We ran AM05 on LaAuAl (C2/m, no. 12) and found that its density of states within about 0.2 eV of the Fermi level is 0.606 states/eV per atom.
We ran GGA-PBEsol on V5W2 (I4/mmm) and found that its volume is 13.8 Å³ per atom.
We ran GGA-PBEsol on Cu2Al9 (P21/c) (+6.75% shear strain between [010] and [100]) (remark: doubtful) and found that its energy relative to the unstrained cell is 7.660 meV/atom.
We ran r²SCAN+rVV10 on Ni3Fe (I4/mmm, no. 139) (remark: doubtful: the average over energy may be far from the value at the Fermi level itself, and can even change the other way) and found that its density of states within about 0.2 eV of the Fermi level is 0.856 states/eV per atom.
When Al6Te2Se3S (P3m1, no. 156) (biaxially strained by -1% in the (0001) plane) is calculated with HSE06+D3, the calculated smallest direct gap is 2.252 eV, the hole mass (harmonic mean over directions) is 0.313 m_e, the energy relative to the unstrained cell is 1.920 meV/atom and the mean in-plane stress, positive in tension is -1.115 GPa.
When LiGaSnSe4 (I-4, no. 82) is calculated with GGA-PBEsol, the volume is 25.7 Å³ per atom.
When BaPb2Te2Se (Immm, no. 71) is calculated with RS-DDH, the calculated band gap is 1.61 eV.
We ran GGA-PBEsol on Ag2ZnGeS2Se2 (Fmm2, no. 42) and found that its lowest optical phonon at the zone centre (negative if imaginary) is 36.81 cm⁻¹.
We ran HSE06 hybrid DFT on Au2InSn (R-3m, no. 166) (remark: doubtful: it includes the strain energy of another functional's geometry) and found that its formation energy is -0.09 eV per atom.
We ran HSE06 hybrid DFT on NiRuCu3 (Imm2, no. 44) (+1.12% [010]/[100] shear strain) and found that its calculated band gap is 0.00 eV.
We ran MGGAC on BaPt2P (I41/amd) (+3% biaxial strain in the (110) plane) and found that its density of states within about 0.2 eV of the Fermi level is 0.249 states/eV per atom.
When C15 NbCr2 is calculated with GGA-PBEsol, the density of states within about 0.2 eV of the Fermi level is 1.172 states/eV per atom.
When ordered RbSbTe0.5Se1.5 (P1, no. 1) is calculated with WC (remark: doubtful: it includes the strain energy of another functional's geometry), the formation energy is -0.60 eV per atom.
We ran r2SCAN meta-GGA on Cu4NiSi2S7 (C2) and found that its volume is 17.3 Å³ per atom. Experiment gives it a volume of 17.69 Å³/atom (diffraction).
We ran GGA-PBEsol on ordered CaCuP0.5As0.5 (P-6m2, no. 187) and found that its formation energy is -0.85 eV per atom.
When Y2ZnN (Cmcm, no. 63) (same cell size and shape as In2ZnN) is calculated with GGA-PBEsol, the density of states within about 0.2 eV of the Fermi level is 0.462 states/eV per atom.